Simulation summary

Crystal, Space group, Method, Volume [Å³/atom], measured
chalcopyrite CuGaS2, I-42d, DFT-HSE06, 18.9, volume 18.72 Å³/atom (diffraction)